TiSSe in P3m1, sheet, 2 layers
functional: revPBE
remark: doubtful
work function: 5.5 eV

trigonal VSe2 (vanadium diselenide) in P-3m1, #164, 2D sheet, 2L
functional: DFT-r2SCAN
remark: not the ground state; doubtful
work function: 5.1 eV
experimental value: VSe2 (P-3m1): work function = 5 eV (film, 1 layer, 300 K, synchrotron photoemission)

trigonal PtS2 (platinum disulfide) in P-3m1, #164, 2D sheet, 3L
functional: PBE+D3(BJ)
ionization energy: 5.4 eV

Fe2CuNi in P4/mmm, (110) surface, 3.6 Å film
functional: DFT-PBE
surface energy: 2.0 J/m2